Simulation summary

tetragonal lead titanate (P4mm), (110) in-plane biaxial strain of -1% / GGA-PBE (remark: doubtful: it relaxed to a cell whose proportions differ from the given one's by over 8%) / volume 13.8 Å³ per atom; vs lab value: unstrained PbTiO3 (P4mm): volume 12.68 Å³/atom (298 K, diffraction)
Be2Si (beryllium silicide) (Fm-3m), (001) in-plane biaxial strain of +0.5% / r²SCAN / volume 12.4 Å³ per atom